Calculated properties

CuZn2InSe4 (I-42m) by r²SCAN+rVV10 => computed E<sub>g</sub> 0.70 eV
BiCuW2O8 (P-1) by HSE => computed E<sub>g</sub> 2.28 eV [experiment: smallest direct gap 1.97 eV (triclinic, powder, steady-state photoluminescence)]
Mg3Hg2Se5 (I-4m2) by HSE => computed E<sub>g</sub> 1.41 eV
Ag<sub>5</sub>Au<sub>4</sub>Zn<sub>2</sub> (P2/m) by r²SCAN => computed E<sub>g</sub> 0.00 eV
HfSnO4 (P2/c) by HSE06+D3 => computed E<sub>g</sub> 5.44 eV
CuNiO<sub>12</sub>V<sub>4</sub> (C2) by r²SCAN+U => computed E<sub>g</sub> 1.93 eV
MgCdZn2S4 (I-42m) by r²SCAN+rVV10 => computed E<sub>g</sub> 2.60 eV
LuMoO<sub>4</sub> (P2/c) by HSE => computed E<sub>g</sub> 1.64 eV
LaO<sub>6</sub>RhTe (P312) by r²SCAN+rVV10 => computed E<sub>g</sub> 2.51 eV
ordered TeBr<sub>0.5</sub>Cl<sub>0.5</sub> (C2/m) by r²SCAN+rVV10 => computed E<sub>g</sub> 0.96 eV
Cd3ZnSe4 (P-43m) by DD-r²SCANH with spin-orbit coupling => computed E<sub>g</sub> 1.91 eV
BaN<sub>2</sub>Ti (P4/nmm) by DD-r²SCANH with spin-orbit coupling => computed E<sub>g</sub> 1.86 eV
Al2TeS2 (I41md) by HSE => computed E<sub>g</sub> 3.51 eV
LiO<sub>8</sub>Sb<sub>3</sub> (P2<sub>1</sub>/c) by HSE => computed E<sub>g</sub> 3.18 eV
Ag2GeSeS2 (Cmc21) by TASK => computed E<sub>g</sub> 1.35 eV
LuN<sub>3</sub>Zn<sub>3</sub> (P6<sub>3</sub>/mmc) by r²SCAN => computed E<sub>g</sub> 0.77 eV